Calculated properties

Formula & Symmetry & Case & measured & Functional & Remark & Result \\
\hline
baddeleyite titanium dioxide & - & - & volume = 8.68 Å³/atom (diffraction) & DFT-PBE & - & volume 10.0 Å³/atom \\
orthorhombic B3P2As & Imm2 & - & - & PET-OMat-S+D3(BJ) (machine-learned potential) & - & bulk modulus 149 GPa \\
rutile niobium dioxide & - & - & a = 4.846, c = 3.031 Å (rutile, high-temperature form), density = 5.9 g/cm³ (rutile type) & DFT-r2SCAN & - & lattice constant a 4.942 Å; lattice constant c 2.891 Å; density 5.874 g/cm³; mean distance to the nearest neighbour 2.005 Å; shortest distance from Nb to its first shell of neighbours 2.005 Å; longest distance from Nb to its first shell of neighbours 2.076 Å \\
SbGa3N2AsP & Cm & - & - & MACE-MPA-0 (machine-learned potential) & - & volume 18.0 Å³/atom \\
cubic AlPdCuAg & F-43m & - & - & DFT-r2SCAN & without LO-TO splitting & highest zone-center phonon 253 cm-1 \\
CoNi4Si10 & C2/m & - & - & DFT-PBE & doubtful: it includes the strain energy of another functional's geometry & formation energy -0.38 eV/atom \\
ZrSnTe4 & - & sheet & - & HSEsol & doubtful: this k-mesh is coarse for a metal & work function 5.72 eV \\
cubic NdSmZn2 & Fm-3m & - & - & DFT-PBEsol & - & volume 23.5 Å³/atom \\